Calculated properties

| Formula | Space group | System | Method | Remark | Result | experiment |
|---|---|---|---|---|---|---|
| Au1 Br4 Co1 Se2 | Cc, #9 | - | hybrid DFT (HSE06) | - | calculated minimum direct band gap 1.69 eV | - |
| N5 Nb2 Ta2 Y1 | R$\bar{3}$m, #166 | - | DFT (PBE) | - | total magnetic moment per atom 0.00 Bohr magnetons per atom | - |
| Ba3 F10 Sr2 | R$\bar{3}$m, #166 | site: Ba | an estimate of Eu²⁺'s light (r2SCAN+U ΔSCF and a learned potential's force constants) | - | estimated ΔE$_{Stokes}$(Eu²⁺) 0.27 eV; estimated spectral width of the luminescence band of divalent europium at 300 K 210 meV | - |
| Hf2TaO6Br | Cmcm | - | r2SCAN+rVV10 | - | average volume per atom 15.5 Å^3/atom | - |
| Tm2O2Se | P63/mmc | - | DFT (r2SCAN) | 4f moments left out | total magnetic moment per atom 0.00 Bohr magnetons per atom | - |
| orthorhombic InVO$_4$ | - | temperature: 800 | PET-MAD corrected by r2SCAN, by classical dynamics at 300 K | - | coefficient of linear thermal expansion (CLTE) at 300 K from MD simulations using a DFT-corrected machine-learning potential 6.9 ppm/K | - |
| C1 N1 O1 Rb1 | Pbcm, #57 | - | r2SCAN+rVV10 | - | calculated E$_g$ 5.22 eV | - |
| Mg2 N2 Zn1 | C2/m, #12 | - | hybrid DFT (HSE06) | - | total magnetic moment per atom 0.00 Bohr magnetons per atom | - |
| PtV2Br6 | P-31m | - | r2SCAN+U+rVV10 | - | ρ 5.60 g/cm^3; decomposition energy (negative if stable) 121 meV/atom | - |
| K2PdS2 | Immm | - | HSE06+D3 | - | average volume per atom 22.6 Å^3/atom | - |
| Li2 O6 Ti1 V2 | C2/m, #12 | - | r2SCAN+U | - | average volume per atom 9.9 Å^3/atom | - |
| Ba1 Ga2 | Imma, #74 | - | DFT (r2SCAN) | - | rigidity modulus 29 GPa; Young's modulus 70 GPa | - |
| SrCaBr4 | P2/c | - | DFT (r2SCAN) | - | r2SCAN electronic dielectric constant 2.97 | - |
| Cu1 Nb1 Os2 Ti4 | P4/mmm, #123 | - | DFT (r2SCAN) | - | rigidity modulus 50.5 GPa; Young's modulus 139 GPa | - |
| Ga3 Os1 Tb1 | Pm$\bar{3}$m, #221 | - | DFT (PBE) | - | formation energy -0.47 eV atom⁻¹ | - |
| K2 Mn2 O1 S2 | I4/mmm, #139 | - | hybrid DFT (HSE06) | - | calculated minimum direct band gap 3.37 eV | - |
| Nb2 Os2 Re1 Ta1 | P4/mmm, #123 | no spin | DFT (r2SCAN) | - | average volume per atom 16.1 Å^3/atom | - |
| F5 Mn1 Rb1 Tl1 | Pmmm, #47 | - | r2SCAN+U | - | ρ 4.85 g/cm^3; decomposition energy (negative if stable) -3 meV/atom | - |
| Mn2O3 | P21/c | - | DFT (r2SCAN) | - | ρ 4.94 g/cm^3; crystal binding energy relative to isolated atoms 5.01 eV atom⁻¹ | Mn2O3 (phase not stated): density 4.8 g/cm³, cohesive energy 4.76 eV per atom |
| C1 N1 Nb1 V1 | R3m, #160 | - | DFT (r2SCAN) | - | total magnetic moment per atom 0.00 Bohr magnetons per atom | - |
| Co1 Li4 Sc1 Sn2 | R3m, #160 | - | DFT (r2SCAN) | - | total magnetic moment per atom 0.00 Bohr magnetons per atom | - |
| As1 Ga1 O3 | P2$_1$, #4 | - | DD-r2SCANH with spin-orbit coupling | - | calculated E$_g$ 6.05 eV | - |
| Ca2 Mo1 O6 Sr1 | R3, #146 | - | an optimally tuned hybrid (PBE-based) | - | tuned short-range exact-exchange admixture 22.2 %; quadratic spread of the Wannier function used to tune the functional 1.27 Å² | - |
| Ba1 O3 Pt1 | Pm$\bar{3}$m, #221 | - | vdW-DF3-opt2 | - | average volume per atom 13.6 Å^3/atom | - |
| Th2Pd2Sn | P4/mbm | - | DFT (r2SCAN) | - | ρ 11.03 g/cm^3 | - |
| Mg1 Nb1 O4 Rb1 | P2$_1$/m, #11 | - | r2SCAN+rVV10 | - | compression modulus 75 GPa | - |
| Br1 Cl3 Sr2 | Pn$\bar{3}$m, #224 | - | r2SCAN+rVV10 | - | ρ 3.41 g/cm^3; decomposition energy (negative if stable) 31 meV/atom; crystal binding energy relative to isolated atoms 4.33 eV atom⁻¹ | - |
| RbNaCu6S4 | P-3m1 | - | DFT (r2SCAN) | - | ρ 3.74 g/cm^3; decomposition energy (negative if stable) 30 meV/atom; crystal binding energy relative to isolated atoms 3.63 eV atom⁻¹ | - |
| SrCaVN3 | C2/c | no spin | DFT (r2SCAN) | - | formation energy -1.40 eV atom⁻¹ | - |
| Ag1 Co2 In4 Ti4 | P2/m, #10 | - | DFT (r2SCAN) | - | rigidity modulus 56 GPa; Young's modulus 142 GPa | - |
| O11 Ti8 | P1, #1 | - | r2SCAN+U | - | decomposition energy (negative if stable) 48 meV/atom | - |
| Na2Mn3Cl8 | C2/m | - | DFT (r2SCAN) | - | average volume per atom 24.5 Å^3/atom | Na2Mn3Cl8 (R-3m): volume 24.19 Å³/atom (diffraction) |